Computed values

[r²SCAN+rVV10] BiO9SmW2 [Pnma]: lattice constant a = 32.282 Å, b = 5.644 Å, c-axis lattice parameter = 3.987 Å; vs experimental value: a = 32.38, b = 5.664, c = 3.996 Å (293 K, diffraction, on the paper's own axes)
[PBE+D3] 3R-copper(I) chromite: heat of formation = -1.40 eV per atom; vs experimental value: formation enthalpy -670.8 kJ/mol (delafossite 3R, powder, 298 K, third-law analysis of literature emf data with measured heat capacity)
[r²SCAN0] 2-manganese tetraphosphide: lattice constant a = 5.068 Å, b = 5.777 Å, c-axis lattice parameter = 5.824 Å, unit-cell parameter α = 107.40 degrees, ∠(a, c) = 116.02 degrees, unit-cell parameter γ = 93.74 degrees; vs experimental value: a = 5.861, b = 5.104, c = 5.836 Å (diffraction, on the paper's own axes)
[r²SCAN+rVV10] wurtzite AlN [P63mc] (remark: the highest polar mode's): zone-center TO phonon frequency = 681 cm⁻¹; vs experimental value: zone-centre TO phonon 667 cm⁻¹ (wurtzite, E1, Raman scattering)
[r²SCAN0] rock-salt lanthanum monosulphide: K0 = 89 GPa; vs experimental value: bulk modulus 89 GPa
[B3LYP] GdFeO3-type O3TiY: volume per atom = 11.8 Å3/atom; vs experimental value: volume 11.55 Å³/atom (293 K, diffraction)
[r2SCAN] lanthanum calcium oxoborate [Cm]: lattice constant a = 8.147 Å, b = 16.047 Å, c-axis lattice parameter = 3.628 Å, ∠(a, c) = 101.40 degrees; vs experimental value: a = 8.168, b = 16.081, c = 3.63 Å (X-ray diffraction, on the paper's own axes)
[LAK] zinc-blende gallium(III) antimonide [F-43m]: zone-center TO phonon frequency = 215 cm⁻¹; vs experimental value: zone-centre TO phonon 231 cm⁻¹ (zincblende, single crystal, 300 K, Raman scattering)
[r2SCAN] tricalcium tungstate [P21/c]: cohesive energy per atom = 6.19 eV per atom
[PBEsol] chromic bromide [R-3]: highest vibrational frequency at Γ including longitudinal-transverse optical splitting = 307 cm⁻¹
[HSEsol] perite BiClO2Pb: heat of formation = -1.29 eV per atom
[r²SCANh] otavite (cadmium(II) carbonate) [R-3c]: volume per atom = 11.4 Å3/atom; vs experimental value: volume 11.39 Å³/atom (diffraction)
[BLYP] Ba2V4Te3O18 [C2/c] (remark: it relaxed far from the starting structure): heat of formation = -2.19 eV per atom
[PBE+D3] Pb5S2I6 [C2/m]: volume per atom = 35.3 Å3/atom; vs experimental value: volume 35.26 Å³/atom (diffraction)
[PBE] Mn5Si3-type Si3Zr5: heat of formation = -0.83 eV per atom; vs experimental value: formation enthalpy -137.6 kcal/mol (298 K)
[optB88-vdW] In2Li2Se6Si [Cc]: heat of formation = -0.77 eV per atom
[r²SCAN+D3] AgGdGe [P-62m]: lattice constant a = 7.138 Å, c-axis lattice parameter = 4.217 Å; vs experimental value: a = 7.154, c = 4.237 Å (single crystal, single-crystal X-ray diffraction)
[r²SCAN+D3] columbite-type nickel(II) niobate: spin moment at the Ni site = 1.64 μ_B
[r2SCAN] Cd3As2 [I41/acd]: heat of formation = -0.19 eV per atom; vs experimental value: formation enthalpy -10 kcal/mol (298 K)
[r²SCAN+D4] cubic Laves phase Co2Hf: magnetic moment = 0.68 Bohr magnetons per atom
[r2SCAN] cristobalite-type boron orthophosphate [I-4]: volume per atom = 10.5 Å3/atom; vs experimental value: volume 10.38 Å³/atom (diffraction)
[optB88-vdW] spinel CuRh2S4 [Fd-3m]: heat of formation = -0.52 eV per atom
[HSE06 with spin-orbit coupling] AsKSe2 [Cc], using the r2SCAN-rVV10 relaxed structure: calculated band gap Eg = 2.20 eV
[PBE] Ba2InSe5Y [Cmc21]: heat of formation = -1.65 eV per atom